First-principles data

DFT-r2SCAN predicts that Tl2Mn2ZrS4 (space group C2/m) has a V/N of 22.2 Å^3/atom.

r2SCAN+U predicts that MgSc2VO6 (space group P1) has a V/N of 10.8 Å^3/atom.

Experiment gives Na6Nb8O15(PO4)5 (R32) a volume of 12.78 Å³/atom (diffraction). DFT-r2SCAN gives Na6Nb8O15(PO4)5 (space group R32) a V/N of 12.8 Å^3/atom.

DFT-r2SCAN gives MgNi2Sn2 (space group Pmmn) a V/N of 17.2 Å^3/atom.

DFT-r2SCAN gives Ti3Mn5P4 (space group Pm) a V/N of 12.8 Å^3/atom.

DFT-r2SCAN gives MgPd2Si (space group Cmcm) a V/N of 15.3 Å^3/atom.

DFT-r2SCAN predicts that La2IrO6 (space group P2_1/c) has a V/N of 14.7 Å^3/atom.

DFT-r2SCAN predicts that KFe2S2 (space group I4/mmm) has a V/N of 19.3 Å^3/atom.

DFT-r2SCAN gives Hf2MnRu (space group Fm-3m) a V/N of 16.7 Å^3/atom.

r2SCAN+U predicts that ScPuO3 (space group Pnma) has a V/N of 12.9 Å^3/atom.

DFT-r2SCAN predicts that Nb2Cr3Ir (space group P6_3/mmc) has a V/N of 14.6 Å^3/atom.

DFT-r2SCAN gives YbCo2Ge2 (space group I4/mmm) a V/N of 15.5 Å^3/atom.

DFT-r2SCAN gives FrTbO2 (space group P6_3/mmc) a V/N of 19.4 Å^3/atom.

DFT-r2SCAN predicts that Nb3V3Sb2 (space group R32) has a V/N of 16.7 Å^3/atom.

r2SCAN+rVV10 gives C22H30N2O12 (space group P-1) a V/N of 8.3 Å^3/atom.

DFT-r2SCAN predicts that Cs5PuO6 (space group C2/m) has a V/N of 23.5 Å^3/atom.

r2SCAN+rVV10 gives CsSnTaS5 (space group P-1) a V/N of 27.5 Å^3/atom.

r2SCAN+rVV10 gives CsTlAg2I4 (space group I222) a V/N of 40.3 Å^3/atom.

DFT-r2SCAN gives Ca2Mg3Ir2 (space group C2/m) a V/N of 21.5 Å^3/atom.

r2SCAN+U predicts that KCoSnO4 (space group P2/m) has a V/N of 14.1 Å^3/atom.

As measured, ZrCu2Zn (Fm-3m) has a volume of 14.75 Å³/atom (diffraction). DFT-r2SCAN gives ZrCu2Zn (space group F-43m) a V/N of 14.6 Å^3/atom.

DFT-r2SCAN gives CuMg2Ta2O8 (space group C2/c) a V/N of 11.1 Å^3/atom.

DFT-r2SCAN gives Pt5Cu4Ga (space group P4/mmm) a V/N of 13.7 Å^3/atom.

r2SCAN+rVV10 gives Rb3AcNp2S6 (space group C2/m) a V/N of 29.9 Å^3/atom.